Calculations on CuAgLu2Te4 (No. 8) with r2SCAN with spin-orbit coupling yield a r2SCAN valence-band split-off energy of 0.737 eV, a r²SCAN spin-splitting energy ΔE at the VBM of 3 meV, a r2SCAN Rashba coefficient αR at the valence band maximum of 0.20 eV Å, a r²SCAN VB-edge uniaxial spin fraction of 100 % and a r²SCAN-calculated overall uniaxial share of spin polarisation at the valence band edge of 98 %.
Calculations on GaYS2 (No. 166) with r2SCAN, of the electrons alone, at long wavelengths yield a n_max − n_min of 0.141 and a refractive index n of 2.747.
With PBEsol, for the best-conducting or the mean polarisation, we obtain for Cu3NiY4Si4 (No. 187) (wavelength: 633, thickness: 10) (remark: above a zero of ε1 at 0.36 eV that is too damped to count) a lowest plasmon excitation energy (polarization-averaged or polarized along the best-conducting direction) of 14.86 eV.
Calculations on AlB2-type Ga2Ba with r2SCAN yield a r2SCAN plasma frequency of 2.92 eV, a 300 K resistivity of 8-nm-wide square nanowires calculated with the r²SCAN functional of 84.2 uOhm cm, an electrical resistivity due to phonon scattering at 77 K, calculated with Ziman's formula and the r2SCAN functional of 16.70 uOhm cm, a r2SCAN relative temperature coefficient of the electron-phonon resistivity, d(ln ρ)/dT, at room temperature of 0.35 % per K, a Drude relaxation time at room temperature (r2SCAN) of 6.8 fs and a maximum-to-minimum directional resistivity ratio of 3.33.
Calculations on WSe2 (No. 194) (carriers: holes) with a calculation of masses (PBEsol's bands fitted to HSE06's, with spin-orbit coupling) yield an avg. mh* at the HSE06 level of 0.64 m0, a hole mass mh along the lowest-mass direction with the HSE06 hybrid functional of 0.55 m0, a HSE06-calculated hole mass mh along the highest-mass direction of 0.96 m0, a hole density-of-states effective mass (HSE06) of 0.66 m0, an assured DOS mass md* for holes from HSE06 of 0.66 m0 and a valence-band Nv*K* at the HSE06 level of 1. Experimentally, WSe2 (1H monolayer, P63/mmc) has a hole mass of 0.4 m_e (monolayer, doped, scanning SET compressibility).
With r2SCAN, we obtain for Al2Ga3ZnZr2 (No. 107) a phonon-limited resistivity along the most conductive direction at room temperature of 11.17 uOhm cm, a maximum-to-minimum directional resistivity ratio of 2.71, an electrical resistivity due to phonon scattering at 77 K, calculated with Ziman's formula and the r2SCAN functional of 1.95 uOhm cm, a r2SCAN relative temperature coefficient of the electron-phonon resistivity, d(ln ρ)/dT, at room temperature of 0.372 % per K, a Drude relaxation time at room temperature (r2SCAN) of 20.6 fs and a r2SCAN plasma frequency of 4.10 eV.
Calculations on RuBa2NaH5 (No. 107) with r2SCAN yield a crystal density of 4.93 g/cc, an energy relative to competing phases of 95 meV/atom and a cohesive energy (E_coh) of 3.03 eV/atom.
Calculations on Tl2WO4 (P-3m1) with r2SCAN yield a heat of formation of -1.8 eV/atom. In experiments on Tl2WO4 (phase not stated), the formation enthalpy is -1159 kJ/mol (298 K).
With r2SCAN, we obtain for Ni5ScH4 (No. 12) a crystal density of 7.16 g/cc, a cohesive energy (E_coh) of 3.85 eV/atom and a total density of states (TDOS) at EF of 0.333 per eV per atom.
Calculations on Sn2LiSe3 (No. 71) with isotropic Eliashberg theory in PBEsol yield a superconducting Tc within the isotropic approximation to Eliashberg theory of 7.8 K.
With r2SCAN, we obtain for Ni5SiB2 (No. 140) a solar absorptance of a flat surface of 40 %, a negative of the ratio of the real to the imaginary part of the permittivity at 633 nm of 0.20, a spectral reflectance at 633 nm of 57 %, a luminous transmittance in daylight (10 nm film) of 27 %, a polarization-dependent reflectance difference (633 nm) of 2 points and an Ep,mid/Ep,max of the three principal plasma energies of 1.
With PBEsol, we obtain for LaY2Co2 (R-3m) (remark: the magnetic order is undecided) a net magnetization of 0.1 μB per atom.